We ran r2SCAN+U on Fe2OF3 (Amm2, no. 38) and found that its largest atomic moment is 3.93 μB, its magnetisation is 0.17 T and its lead of parallel spins over the best other order is -109 meV per magnetic atom.
We ran r2SCAN on GdMnB2 (Pnma, no. 62) and found that its largest atomic moment is 7.14 μB, its magnetisation is 1.14 T, its size of the spin polarisation at Fermi level is 68 % and its lead of parallel spins over the best other order is -145 meV per magnetic atom.
We ran r2SCAN on CsCu3O4 (P4/mmm, no. 123) and found that its largest atomic moment is 0.53 μB, its magnetisation is 0.00 T and its lead of parallel spins over the best other order is -97 meV per magnetic atom.
We ran r2SCAN+U on Rb2CoPtF6 (Fm-3m) and found that its largest atomic moment is 2.58 μB and its magnetisation is 0.08 T.
We ran LDA on Co2IrGa2 (P2/m, no. 10) (remark: the magnetic order is undecided) and found that its largest atomic moment is 1.46 μB, its magnetisation is 0.00 T, its size of the spin polarisation at Fermi level is 0.0 % and its lead of parallel spins over the best other order is -2 meV per magnetic atom.
When Ti3MnOs3Ir (R-3m, no. 166) is calculated with r2SCAN, the largest atomic moment is 3.56 μB, the magnetisation is 0.39 T, the size of the spin polarisation at Fermi level is 52 % and the lead of parallel spins over the best other order is 81.3 meV per magnetic atom.
When LuFe4Ge2 (Pnnm, no. 58) is calculated with r2SCAN, the largest atomic moment is 2.65 μB, the magnetisation is 1.09 T and the size of the spin polarisation at Fermi level is 10 %. In experiments on LuFe4Ge2 (Pnnm), the ordered moment is 0.44 μB (orthorhombic low-temperature phase, powder, for Fe, neutron diffraction).
We ran r2SCAN on K3Cu3AuF12 (C2/c) and found that its largest atomic moment is 0.73 μB and its magnetisation is 0.00 T.
When CoMoCl5 (P-1, no. 2) is calculated with r2SCAN+rVV10, the largest atomic moment is 2.42 μB and the magnetisation is 0.00 T.
We ran r2SCAN on LiGdMgSn (F-43m, no. 216) and found that its largest atomic moment is 7.45 μB, its magnetisation is 0.00 T, its size of the spin polarisation at Fermi level is 0.0 % and its lead of parallel spins over the best other order is -93 meV per magnetic atom.
When NaFe11O16 (C2, no. 5) is calculated with r2SCAN+U, the largest atomic moment is 3.92 μB and the magnetisation is 0.87 T.
We ran PBE on cubic elpasolite Cs2NaGdF6 and found that its largest atomic moment is 6.78 μB, its magnetisation is 0.41 T and its lead of parallel spins over the best other order is 0.0 meV per magnetic atom.